Simulation summary

PBE gives PtNiGe2 (Pmn21, orthorhombic) a lattice constant a of 3.650 Å, a lattice constant b of 5.578 Å, a lattice constant c of 6.063 Å, a density of 10.74 g/cm³, a mean distance to the nearest neighbour of 2.449 Å and a shortest distance between two atoms of 2.437 Å.
rev-vdW-DF2 gives a N_S center in Ge2STe (R3m, rhombohedral) (25% N doping) a lattice constant a of 3.986 Å, a lattice constant c of 20.44 Å, a mean distance from the doped site to its 3 nearest neighbours of 1.956 Å and a change in volume per atom of -1.703 %.
PBEsol predicts that iridarsenite (IrAs2) (P21/c) has a lattice constant a of 6.066 Å, a lattice constant b of 6.083 Å, a lattice constant c of 6.177 Å, a density of 10.84 g/cm³, a mean distance to the nearest neighbour of 2.441 Å and a β of the conventional cell of 113.2 °. Experiment gives it a = 6.055, b = 6.072, c = 6.159 Å (powder, on the paper's own axes) and a density of 10.83 g/cm³ (arsenopyrite, 298 K).
PBEsol predicts that an Al_Si center in La3Si2 (P4/mbm, tetragonal) (sublattice concentration 1/12) has a lattice constant a of 7.838 Å, a lattice constant c of 4.390 Å, a mean distance from the doped site to its nearest neighbour of 2.508 Å and a change in volume per atom of 0.766 %.
PBEsol gives TlPbPS4 (Pnma, orthorhombic) a lattice constant a of 12.40 Å, a lattice constant b of 6.503 Å and a lattice constant c of 8.509 Å. Measurements on it find a = 12.098, b = 6.582, c = 8.809 Å (293 K, diffraction, on the paper's own axes).
PBE predicts that a Hf_La center in α-ThSi2-type LaSi2 (sublattice concentration 1/10) has a lattice constant a of 4.265 Å, a lattice constant c of 13.94 Å, a mean distance from the doped site to its 12 nearest neighbours of 3.115 Å and a change in volume per atom of -2.702 %.
PBE+D3(BJ) gives demicheleite-(Cl) (BiSCl) a lattice constant a of 7.776 Å, a lattice constant b of 3.988 Å and a lattice constant c of 9.778 Å. As measured, it has a = 7.751, b = 3.995, c = 9.992 Å (diffraction, on the paper's own axes).
PBEsol predicts that a slab model of the (111) surface of Ag (approximately 9 Å thick) has a lattice constant a of 2.864 Å, a mean distance to the nearest neighbour of 2.848 Å and a height between the outermost atoms of 6.960 Å.
r2SCAN gives a N_O center in rhombohedral BaTiO3 (sublattice concentration 1/21) a lattice constant a of 5.689 Å, a lattice constant c of 7.005 Å, a mean distance from the doped site to its 2 nearest neighbours of 2.033 Å and a change in volume per atom of 0.852 %.
PBE+D3(BJ) predicts that a Br_Te center (next to 3 W) in WVS2Te2 (P3m1, trigonal) (12.5% Br doping) has a lattice constant a of 3.314 Å, a lattice constant c of 12.61 Å, a mean distance from the doped site to its 3 nearest neighbours of 2.601 Å and a change in volume per atom of -1.874 %.
PBE predicts that N substituting for C (3-fold site) in TaSiC2 (P63mc) (6.25% N) has a lattice constant a of 3.206 Å, a lattice constant c of 11.13 Å, a mean distance from the doped site to its 3 nearest neighbours of 1.934 Å and a change in volume per atom of -0.624 %.
r2SCAN gives cotunnite-type ZrO2 (Pnma) a lattice constant a of 5.577 Å, a lattice constant b of 3.349 Å, a lattice constant c of 6.497 Å, a density of 6.744 g/cm³, a mean distance to the nearest neighbour of 2.151 Å and a mean distance from O to its 3 nearest neighbours of 2.199 Å. In the lab, ZrO2 (phase not stated) shows a density of 6.1 g/cm³ (ceramic, hot isostatically pressed).
r2SCAN gives N substituting for O (site 4 of 5) in HfWO5 (Pm) (5% N) a lattice constant a of 3.918 Å, a lattice constant b of 3.797 Å, a lattice constant c of 6.541 Å, a mean distance from the doped site to its 3 nearest neighbours of 2.071 Å and a change in volume per atom of 1.353 %.
PBE predicts that TiVO4 (Pc) has a lattice constant a of 5.494 Å, a lattice constant b of 4.607 Å and a lattice constant c of 5.454 Å.
PBEsol predicts that a Ga_Ge center in KAlGeO4 (P31c, trigonal) (sublattice concentration 1/6) has a lattice constant a of 5.273 Å, a lattice constant c of 9.020 Å, a mean distance from the doped site to its 4 nearest neighbours of 1.831 Å and a change in volume per atom of 0.847 %.
PBE+D3(BJ) predicts that an As_Se center (site 1 of 2) in InGa3Te2Se2 (P3m1, trigonal) (12.5% As doping) has a lattice constant a of 4.000 Å, a lattice constant c of 16.03 Å, a mean distance from the doped site to its 3 nearest neighbours of 2.480 Å and a change in volume per atom of -1.387 %.
PBE predicts that CdZn2S2Se (Cm, monoclinic) has a lattice constant a of 15.00 Å, a lattice constant b of 4.008 Å, a lattice constant c of 9.623 Å and a β of the conventional cell of 105.9 °.
PBEsol predicts that Cd5ZnO6 (P-3m1) has a lattice constant a of 3.268 Å and a lattice constant c of 16.13 Å.
rev-vdW-DF2 predicts that Fe substituting for Mo (site 1 of 4) in Mo4SSeTe6 (Pm) (1 in 8) has a lattice constant a of 5.983 Å, a lattice constant b of 3.454 Å, a lattice constant c of 13.65 Å, a mean distance from the doped site to its 6 nearest neighbours of 2.645 Å and a change in volume per atom of -0.617 %.
r2SCAN gives HgZnSSe (P3m1) a lattice constant a of 4.087 Å and a lattice constant c of 6.738 Å.
r2SCAN predicts that GeSiO4 (Cmmm, orthorhombic) has a lattice constant a of 6.047 Å, a lattice constant b of 6.112 Å and a lattice constant c of 2.776 Å.
PBE+D3(BJ) predicts that GaS (P-6m2, hexagonal) has a lattice constant a of 3.588 Å, a lattice constant c of 15.34 Å, a density of 3.951 g/cm³, a mean distance to the nearest neighbour of 2.340 Å and a mean spacing of the layers of 7.672 Å. In experiments on GaS (hexagonal, P63/mmc), the density is 3.75 g/cm³.
r2SCAN gives a 2D sheet of InTe a lattice constant a of 4.338 Å and a height between the outermost atoms of 5.534 Å.
PBE predicts that a Co_Pt center in Na2Pt (Cmcm, orthorhombic) (biaxial ε∥ = +1.5% on (10-10), doping level 1/8) has a lattice constant a of 5.014 Å, a lattice constant c of 6.226 Å, a mean distance from the doped site to its 11 nearest neighbours of 3.228 Å and a change in volume per atom of 0.643 %.